Calculated properties

| Compound | Space group | System | Functional | Result | experimental value |
|---|---|---|---|---|---|
| orthorhombic Ti3N2O3 | No. 63 | - | HSE06 | theoretical direct band gap 2.853 eV | - |
| monoclinic ordered Cd0.2Zn0.8O | No. 12 | - | HSE06 | theoretical direct band gap 2.490 eV | - |
| delafossite CuAlO2 | No. 166 | -1% isotropic strain within the (11-20) plane | HSE06 | theoretical direct band gap 3.984 eV | - |
| Ag3AuSe2 | R32 | +1% uniaxial strain along [11-20] | HSE06 | theoretical direct band gap 1.194 eV; strain energy per atom 0.181 meV/atom; uniaxial stress (tension positive) 0.267 GPa | unstrained Ag3AuSe2 (I4132): band gap 0.9 eV (powder, diffuse reflectance) |
| tetragonal Na2InGaS4 | No. 82 | at the lattice parameters of Na2InGaSe4 | r2SCAN+D3(BJ) | theoretical direct band gap 2.429 eV | - |
| AuBGeO4 | I-4 | - | r2SCAN0 | theoretical direct band gap 3.504 eV | - |
| tetragonal In2GaP2As | No. 119 | +3% (001) biaxial strain, out-of-plane dimension fixed | r2SCAN50 | theoretical direct band gap 2.870 eV | - |
| rhombohedral ordered Cs0.5K0.5F | No. 166 | - | CAM-B3LYP | theoretical direct band gap 10.82 eV | - |
| SnZnS2 | P63mc | - | rVV10 | theoretical direct band gap 1.318 eV | - |
| triclinic Zn2Ge2P2SbAs | No. 1 | +0.8% isotropic strain within the (001) plane | DD-RSH-CAM+SOC | theoretical direct band gap 1.028 eV | - |
| Ba2AlTaO6 | Pmmm | on the lattice of Pb2AlTaO6 | HSE06 | theoretical direct band gap 2.592 eV | - |
| rhombohedral LiKO | No. 160 | - | HSE06 | theoretical direct band gap 3.401 eV | - |
| tetragonal CGe2Si5 | No. 121 | [110]–[001] shear strain: +1.5% | evGW0@r2SCAN | theoretical direct band gap 0.895 eV | - |
| tetragonal ordered Sc0.2In0.8N | No. 87 | - | HSE06 | theoretical direct band gap 2.373 eV | - |
| tetragonal WO3 | No. 113 | +1.5% (001) biaxial strain, out-of-plane dimension fixed | HSE06 | theoretical direct band gap 2.862 eV | unstrained WO3 (P21/c): smallest direct gap 3.5 eV (direct optical gap, photoelectrochemical) |
| Ba2AgAs | Fm-3m | on the lattice of Sr2AgAs | HSE06 | theoretical direct band gap 0.707 eV | - |
| monoclinic Sn3S4Se2 | No. 12 | - | HSE06+D3(BJ) | theoretical direct band gap 1.885 eV; VRH shear modulus G 25.80 GPa; E_Hill 64.02 GPa; Poisson's ratio ν_H in the Hill approximation 0.241 | - |
| monoclinic ZrS3 | No. 11 | under uniaxial strain of -1.5% in the [010] direction | HISS+SOC | theoretical direct band gap 2.336 eV | unstrained ZrS3 (ZrSe3 type, P21/m): smallest direct gap 2.57 eV (single crystal, E perpendicular to b, optical absorption) |
| rhombohedral Lu2C3N6 | No. 167 | - | SG4 | theoretical direct band gap 4.111 eV | - |
| triclinic MgZnSi2Sb3P | No. 1 | uniaxial ε_[001] = +1.6%, ε_⊥ = 0 | DD-r2SCANH | theoretical direct band gap 1.374 eV | - |
| 1T-SnSe2 | - | +1.5% isotropic strain within the (0001) plane | GW (G₀W₀@HSE06) | theoretical direct band gap 1.686 eV | unstrained SnSe2 (CdI2 type (C6), P-3m1): smallest direct gap 1.62 eV (direct transition, optical absorption) |
| orthorhombic CaN6 | No. 70 | - | r2SCAN+D3(BJ) | theoretical direct band gap 3.914 eV | - |
| rhombohedral SnGeSSe | No. 160 | - | PBEsol | theoretical direct band gap 0.358 eV | - |
| orthorhombic Cs2PtP2 | No. 63 | - | HSE06 | theoretical direct band gap 1.908 eV | - |
| CsBaAs | P4/nmm | on the lattice of CsBaP | HSE06 | theoretical direct band gap 1.500 eV | - |
| orthorhombic MgZn4SeTe4 | No. 44 | under uniaxial strain of +1.2% in the [001] direction | M06-SX | theoretical direct band gap 2.336 eV | - |
| orthorhombic N3Cl | No. 36 | - | r2SCAN+D3(BJ) | theoretical direct band gap 2.517 eV | - |
| orthorhombic Ga2AlP2As | No. 44 | +1% isotropic strain within the (010) plane | HSE06 | theoretical direct band gap 2.485 eV | - |
| wurtzite MgSe | P63mc | -0.75% biaxial strain in the (11-20) plane | HSE06 | theoretical direct band gap 3.649 eV | unstrained MgSe (zincblende, F-43m): band gap 4.0 eV |
| orthorhombic ordered Hf0.5Zr0.5O2 | No. 65 | - | PBE0 | theoretical direct band gap 6.026 eV | - |
| SiGe | P21 | -3% uniaxial strain along [100] | DD-r2SCANH | theoretical direct band gap 1.262 eV | - |
| zinc-blende MgTe | - | under uniaxial strain of -1% in the [001] direction | HSE06 | theoretical direct band gap 3.234 eV | unstrained MgTe (F-43m): band gap 3.6 eV |